crystal & space group & case & functional & remark & result & experimental value \\
\hline
orthorhombic ordered Ga0.75Al0.25P0.75Sb0.25 & Amm2 & - & GFN1-xTB (tight binding) & - & bulk modulus 67 GPa & - \\
rhombohedral GaTlNi4Mn2 & R-3m & - & MACE-MPA-0 (machine-learned potential) & - & volume 13 Å³ per atom & - \\
monoclinic GaLuO3 & Cm & - & PBEsol & - & mean distance from the Lu site to its 4 nearest neighbours 2.132 Å & - \\
rhombohedral antimony & R-3m & - & PBE+SOC & doubtful & density of states within about 0.4 eV of the Fermi level 0.174 states/eV per atom & - \\
rhombohedral ordered CoGe0.25Si0.75 & R3 & - & HSE06 & - & calculated band gap 0.0 eV & - \\
monoclinic GaAgB4C4 & P2/m & - & PET-MAD-S 1.6 (machine-learned potential) & without LO-TO splitting & highest zone-center phonon 1133 cm⁻¹ & - \\
rhombohedral Ni3Se2 & R32 & -1.5% biaxial strain in the (0001) plane & LDA & without LO-TO splitting & highest zone-center phonon 307 cm⁻¹ & - \\
monoclinic InSe & C2/m & +2.25% uniaxial strain along [010], other dimensions held & PET-OMAD-S+D3(BJ) (machine-learned potential) & - & lowest optical phonon at the zone centre (negative if imaginary) 45.14 cm⁻¹ & - \\
wurtzite indium arsenide & - & - & optB88-vdW & - & calculated band gap 0.0 eV & InAs (wurtzite, P63mc): band gap 0.44 eV (nanostructure, 300 K, polarized photocurrent spectroscopy) \\
monoclinic ordered Zn0.5Cd0.5SnO3 & Cm & -2.25% uniaxial strain along [001], other dimensions held & PBE & doubtful & hole mass (harmonic mean over directions) 6.789 m_e & - \\
orthorhombic HfGeSi2O8 & Imm2 & at 10 GPa & HSE06@PBE & - & calculated band gap 4.9 eV & - \\
tetragonal Ru2VTa & P4/mmm & -0.75% biaxial strain in the (001) plane & r2SCAN & - & density of states within about 0.2 eV of the Fermi level 0.809 states/eV per atom; mean Fermi velocity 3.953 10⁵ m/s; energy relative to the unstrained cell 1.617 meV/atom; mean in-plane stress, positive in tension -2.658 GPa & - \\
monoclinic TlMnOF3 & P2_1 & - & PBE+U & - & lattice constant a 5.752 Å; lattice constant b 5.025 Å; lattice constant c 6.454 Å; β of the conventional cell 105.6 ° & - \\
rhombohedral CoLiOSe & R3m & - & LDA & - & calculated smallest direct gap 0.605 eV & - \\
tetragonal nickel tantalate (NiTa2O6) & P4_2/mnm & - & PBE+U & - & lattice constant a 4.778 Å; lattice constant c 9.181 Å & a = 4.716, c = 9.116 Å (50 K, neutron powder diffraction) \\
hexagonal CoPdSi & P-62m & - & PET-OMat-S (machine-learned potential) & - & bulk modulus 189 GPa & - \\